| Formula | Space group | Case | Method | Remark | Work function [eV] | measured |
|---|---|---|---|---|---|---|
| NiBe3 (100) surface | I4/mmm | 4.7-Å-thick slab | r2SCAN meta-GGA | - | 4.66 | - |
| GaCu2Sr (11-20) surface | R-3m | 8.4-Å-thick slab | PBE+D4 | - | 3.60 | - |
| ZnLi (001) surface | Fd-3m | 4.5-Å-thick slab | DFT-LDA | - | 3.46 | - |
| VTeSe | - | two-dimensional crystal | DFT-LDA | doubtful | 5.09 | - |
| nickel monosilicide (010) surface | Pmmn | 4.9-Å-thick slab | r2SCAN meta-GGA | - | 4.65 | NiSi (Pnma): work function = 4.82 eV |
| Au2Mn (001) surface | I4/mmm | 4.3-Å-thick slab | DFT (PBEsol) | - | 4.86 | - |
| Cd3Os4Si3 (100) surface | C2/m | 7.0-Å-thick slab | r2SCAN meta-GGA | - | 3.86 | - |
| RuNiAl2 | P4/mmm | (110) surface, 6.3 Å film | vdW-DF-cx | - | 4.71 | - |
| TiO2 | - | (100) film, about 9 Å thick, with Se for the outermost O | DFT (PBEsol) | - | 5.46 | - |
| TaTiSi4 (100) surface | C2/m | 20.4-Å-thick slab | DFT (PBEsol) | - | 4.41 | - |
| ScCuSi | - | (10-10) film, about 11 Å thick (on the ordered crystal's own axes) | DFT (PBE) | - | 2.81 | - |
| indium monosulfide (010) surface | Pnnm | 16.0-Å-thick slab | r2SCAN meta-GGA | - | 4.58 | - |
| ZnPtZr2 (110) surface | P4mm | 4.7-Å-thick slab | DFT (PBE) | - | 4.05 | - |
| NiFe | R-3m | (11-20) surface, 3.8 Å film | r2SCAN meta-GGA | - | 3.97 | - |
| ZrHfCO (11-20) surface | R3m | 9.7-Å-thick slab | r2SCAN meta-GGA | - | 3.02 | - |
| AgMg2 (001) surface | I4/mmm | 10.1-Å-thick slab | DFT (PBEsol) | - | 3.44 | - |
| RhRu2 (001) surface | C2/c | 6.4-Å-thick slab | DFT (PBEsol) | - | 5.20 | - |
| NiMnTe2 (11-20) surface | R-3m | 3.8-Å-thick slab | DFT-LDA | doubtful | 4.76 | - |
| tungsten digermanide (110) surface | I4/mmm | 7.0-Å-thick slab | DFT (PBEsol) | - | 4.47 | - |
| TiHfCN | P4/mmm | (110) surface, 9.0 Å film | RPBE | - | 3.02 | - |
| Pt2GeSi | Pmc21 | (010) surface, 12.2 Å film | DFT-LDA | - | 4.85 | - |
| hcp copper (0001) surface | P63/mmc | 8.2-Å-thick slab | revPBE | - | 4.61 | Cu (Fm-3m): work function = 4.48 eV (approximate, photoelectric threshold) |
| NbTaAsP (010) surface | Imm2 | 5.1-Å-thick slab | DFT-LDA | - | 4.73 | - |
| NbZr2N3 (010) surface | Immm | 9.1-Å-thick slab | DFT (PBEsol) | - | 2.72 | - |
| Al4ZnCu (100) surface | I422 | 6.1-Å-thick slab | PBE+D3(BJ) | - | 4.30 | - |
| CoFeB (010) surface | Ima2 | 10.0-Å-thick slab | DFT (PBE) | - | 3.38 | - |
| bcc niobium metal (111) surface | - | 4.7-Å-thick slab | DFT (PBEsol) | - | 3.76 | work function = 4.36 eV (bcc, single crystal, (111) face) |
| B1 titanium monocarbide (001) surface | - | 10.8-Å-thick slab | DFT-LDA | - | 4.99 | work function = 3.8 eV ((001) face, experiment quoted from Oshima et al.) |
| palladium monosilicide (001) surface | P213 | 4.9-Å-thick slab | DFT (PBE) | - | 4.69 | - |
| Al3CuLa (100) surface | I4mm | 10.6-Å-thick slab | DFT (PBEsol) | - | 3.96 | - |
| SrSi2 | P4332 | (001) surface, 8.2 Å film | PBE+D3(BJ) | - | 3.18 | - |
| ZrMgN2 (10-10) surface | R-3m | 5.6-Å-thick slab | DFT (PBE) | - | 3.90 | - |